{"compound": "EuRh3B", "space_group": "Pm-3m", "method": "DFT-r2SCAN", "n(Eu 5d) per atom summed over filled states": 1.9, "occupied Eu 5d band centre relative to E_F [eV]": -2.52, "n(Eu 4f) per atom summed over filled states": 6.5, "occupied Eu 4f band centre relative to E_F [eV]": -0.51, "n(Rh 4d) per atom summed over filled states": 8.2, "occupied Rh 4d band centre relative to E_F [eV]": -2.33}
{"compound": "trigonal YPdPt2Si2", "space_group": "P-3m1, no. 164", "method": "DFT-r2SCAN", "volume per atom [Å³ per atom]": 16.9}
{"compound": "orthorhombic MnFeZn2", "space_group": "Cmmm, no. 65", "method": "DFT-r2SCAN", "hyperbolic window width [eV]": 0.00, "average interband ε₂ between 800 and 2500 nm": 26}
{"compound": "half-Heusler CePdBi", "method": "r²SCAN+rVV10", "bulk/shear modulus ratio": 2.20, "speed of sound (longitudinal) [km/s]": 3.69, "transverse acoustic velocity [km/s]": 1.97, "mean sound velocity v_m [km/s]": 2.20, "Θ_D [K]": 219, "minimal lattice thermal conductivity (k_min) [W/(m·K)]": 0.48}
{"compound": "Ti3CAs", "space_group": "Cmcm", "method": "DFT-r2SCAN", "n(Ti 3d) per atom summed over filled states": 2.9, "occupied Ti 3d band centre relative to E_F [eV]": -2.17, "n(C 2p) per atom summed over filled states": 3.4, "occupied C 2p band centre relative to E_F [eV]": -3.47, "n(As 4s) per atom summed over filled states": 1.5, "occupied As 4s band centre relative to E_F [eV]": -11.98}
{"compound": "MgSb2F12", "space_group": "P-1", "method": "r²SCAN+rVV10", "effective mass of electrons in the layer plane [m_e]": 0.80, "electron effective mass m_n* (density of states) [m_e]": 0.79, "N_C (300 K) [cm^-3]": 1.7e+19, "energy difference between the first and second conduction bands [eV]": 0.96, "effective mass (holes) [m_e]": 19, "in-plane hole mass [m_e]": 14}
{"compound": "3R-molybdenum(IV) selenide", "space_group": "R3m, no. 160", "method": "DFT-HSE06", "calculated lowest direct bandgap [eV]": 1.89, "calculated band gap including spin-orbit coupling [eV]": 1.39, "experiment": "MoSe2 (3-layer polytype, R3m): optical gap 1.4 eV (nanostructure, 2 layers, 4 K, photoluminescence); MoSe2 (P63/mmc): smallest direct gap 1.54 eV (spectroscopic ellipsometry)"}
{"compound": "monoclinic Rb2CuV2O4(PO4)2", "space_group": "P21/c, no. 14", "method": "DFT-r2SCAN", "electron effective mass m_n* (density of states) [m_e]": 11, "N_C (300 K) [cm^-3]": 8.8e+20, "energy separation to the next conduction band of the same spin [eV]": 0.00, "energy separation to the opposite-spin conduction band minimum [eV]": 1.04, "effective mass (holes) [m_e]": 13, "hole DOS mass m_dh [m_e]": 6.7}
{"compound": "monoclinic Ag2Zn2Ga", "space_group": "C2/c, no. 15", "method": "DFT-r2SCAN", "volume per atom [Å³ per atom]": 15.8}
{"compound": "rhombohedral LiTbSe2", "space_group": "R-3m, no. 166", "method": "DFT-HSE06", "remark": "4f levels left out", "calculated band gap [eV]": 2.30}
{"compound": "monoclinic Mg17Al11Si", "space_group": "Cm, no. 8", "method": "DFT-r2SCAN", "volume per atom [Å³ per atom]": 19.6}
{"compound": "tetragonal Cr2Pd9Pt", "space_group": "P4/mmm, no. 123", "method": "DFT-r2SCAN", "principal EFG component V_zz at the Cr site [×10²¹ V/m²]": 0.44, "EFG asymmetry (Cr)": 0.00, "Cr quadrupolar coupling constant C_Q (absolute value) [MHz]": 1.60, "frequency of the uppermost Cr NQR line [MHz]": 0.798}